Computed values

A neutral P monovacancy in wurtzite aluminium phosphide [P6_3mc, No. 186] (36-atom cell, Al-rich) was studied in PBEsol, where its defect formation energy equals 2.85 eV.

Within LDA, the (100) surface of rutile GeO2 [P42/mnm] (9.0 Å film) is found to have an ionization energy of 8.60 eV.

Ti-site Ta in TiSi2O6 [C222, No. 21] (1 in 4) was studied in r2SCAN+rVV10, where its net spin moment of the cell equals 1 μB and its largest spin moment on one atom equals 0.250 μB.

A neutral N vacancy (next to 2 P) in TiPN3 [Amm2] (30-atom cell) was studied in PBEsol, where its calculated gap between filled and empty levels equals 0.000 eV.

Within HSEsol, Mo substituting for Ta in Ta2O5 [Pmmn] (12.5% Mo) is found to have a calculated gap between filled and empty levels of 1.598 eV.

Within r2SCAN, Ge-site Ga (site 2 of 2) in Zr3Ge3N8 [C2, No. 5] (1 in 6) is found to have a lattice constant a of 9.724 Å, a lattice constant b of 7.529 Å, a lattice constant c of 6.764 Å, a mean distance from the doped site to its 4 nearest neighbours of 2.019 Å and a change in volume per atom of 0.802 %.

Within LDA, Ge2N2O [Cmc21] is found to have a density of 4.646 g/cm³, a mean distance to the nearest neighbour of 1.776 Å, a lattice constant a of 9.264 Å, a lattice constant b of 5.741 Å, a lattice constant c of 5.088 Å and a mean distance from Ge to its 4 nearest neighbours of 1.802 Å. Experiment gives Ge2N2O (Cmc21) a = 9.312, b = 5.755, c = 5.105 Å (diffraction, on the paper's own axes).

Within HSE06@PBE, Sn2GeSiO8 [C2, No. 5] is found to have a calculated widest gap near the Fermi level of 3.468 eV and a calculated gap between filled and empty levels of 3.468 eV.

P substituting for N (next to 6 Hf) in HfZrCN [R3m] (1 in 8) was studied in PET-OMat-S (machine-learned potential), where its substitution energy equals 2.85 eV.

Within r2SCAN, a neutral La monovacancy in rhombohedral lanthanum oxyfluoride (24-atom cell, from the pure elements) is found to have a defect formation energy of 14.69 eV.

Within PBEsol, Pb substituting for Bi (site 2 of 2) in NiBi2TiS6 [R3] (1 in 8) (remark: not the ground state) is found to have a lattice constant a of 6.555 Å, a lattice constant c of 16.30 Å, a mean distance from the doped site to its 6 nearest neighbours of 2.865 Å and a change in volume per atom of -0.609 %.

the indium aluminum telluride InAlTe3 [R-3, No. 148] was studied in rev-vdW-DF2 (remark: doubtful), where its density of states within about 0.4 eV of the Fermi level equals 0.080 states/eV per atom.

Within PBEsol, InGaAl10N6P6 [P1] is found to have a volume of 15.2 Å³/atom.

Within PBEsol, MgGe3O4 [P2_1/m, No. 11] is found to have a hole mass (harmonic mean over directions) of 1.144 m_e.

Within GFN1-xTB (tight binding), NbW2MoS8 [P3m1] (remark: doubtful: it relaxed to a cell whose proportions differ from the given one's by over 8%) is found to have a density of states within about 0.4 eV of the Fermi level of 0.261 states/eV per atom.

Within PBEsol, Pd3PtSe4S4 [P-1, No. 2] is found to have a volume of 20.2 Å³/atom.

Within r2SCAN+D3(BJ)-ATM, a neutral Ge interstitial in wurtzite GeC [P63mc] (48-atom cell) is found to have a calculated widest gap near the Fermi level of 1.081 eV and a calculated gap between filled and empty levels of 0.243 eV.

Within PBEsol, the (1 0 0) Si9C surface [Imm2, No. 44] (5.5 Å film) is found to have a work function of 4.38 eV.

The (11-20) facet of sodium chromium selenide NaCrSe2 [R-3m, No. 166] (5.5 Å film) was studied in r2SCAN, where its mean distance to the nearest neighbour equals 2.586 Å, its distance between the film's outermost nuclei equals 4.253 Å and its shortest distance between two atoms equals 2.439 Å.

Within LDA, YInAlGaO6 [R3, No. 146] is found to have a mean electron mass of 0.33 m_e.

The (0 1 0) facet of yttrium scandium nitride YSc2N3 [C2/m, No. 12] (4.9 Å film) was studied in PET-OMat-S (machine-learned potential), where its surface energy equals 2.41 J/m2.

Within optB88-vdW, Ti-site Zr in intermetallic TiMo3Al3 [R3, No. 146] (1 in 5) is found to have a density of states within about 0.4 eV of the Fermi level of 0.788 states/eV per atom.

Within PBE, the (10-10) BaCP2 surface [R-3m, No. 166] (9.0 Å film) is found to have an electron affinity of 3.33 eV.

intermetallic RhNi2Al3 [C2/m, No. 12] was studied in MACE-MPA-0 (machine-learned potential), where its bulk modulus equals 177 GPa.